Crystal	Space group	System	measured	Method	Remark	Result
GdCuSn	P63mc	+1% uniaxial strain along [1-100]	unstrained GdCuSn (P63mc): ordered moment 6 μB (polycrystal, for Gd, 4 K, neutron powder diffraction)	GGA-PBE	-	largest atomic spin magnetic moment 6.806 μ_B; strain energy per atom 0.693 meV atom⁻¹; uniaxial tensile stress (negative in compression) 1.136 GPa
hexagonal TiWCP	P-6m2	-	-	GGA-PBEsol	-	N(E) within ~0.2 eV of EF 0.414 states/eV per atom
trigonal VNb₂CN₂	P3m1	-	-	PET-MAD-S 1.6 (machine-learned potential)	without LO-TO splitting	highest phonon wavenumber at q = 0 (without LO–TO splitting) 713 cm-1
HfSn3S3Se5	Pm	-0.75% biaxial strain in the (001) plane	-	r2SCAN0	doubtful: the step to a band edge, which was taken from another method's bands, may not hold here	computed min. direct gap 1.637 eV
cubic GdLaPd₄	F-43m	under biaxial strain of -2% in the (001) plane	-	PET-OMat-S (machine-learned potential)	-	strain energy per atom 5.978 meV atom⁻¹; mean biaxial stress (tension positive) -2.463 GPa
Mg4CdCoO6	P-3m1	-	-	GGA-PBEsol	-	N(E) within ~0.4 eV of EF 0.211 states/eV per atom; spin polarisation of the electronic states near the Fermi level -98.79 %; largest atomic spin magnetic moment 2.555 μ_B
trigonal HgZn₂S₃	P3m1	under biaxial strain of +1% in the (0001) plane	-	r²SCAN	-	hole effective mass mh* harmonically averaged over directions 0.444 m₀; strain energy per atom 1.587 meV atom⁻¹; mean biaxial stress (tension positive) 1.163 GPa
monoclinic NbW₂Ta	P2/m	under biaxial strain of -2.4% in the (001) plane	-	GGA-PBE	-	N(E) within ~0.2 eV of EF 0.669 states/eV per atom; average vF 5.936 10⁵ m/s; mean biaxial stress (tension positive) -7.500 GPa
trigonal Ga₄TeSe₂S	P3m1	-	-	r2SCAN+rVV10	-	ΔHf -0.61 eV per atom
trigonal TaWS₄	P-3m1	-	-	PBE+D3(BJ)	-	volume per atom 18.1 A^3/atom
hexagonal CdS	P6₃/mmc	-	CdS (α, wurtzite, P63mc): formation enthalpy -34.5 kcal/mol (298 K)	r²SCAN	-	ΔHf -0.67 eV per atom
orthorhombic GeSi₂O₆	C222	under biaxial strain of +3.6% in the (100) plane	-	HSE06@PBE	-	computed VBM–CBM gap 6.19 eV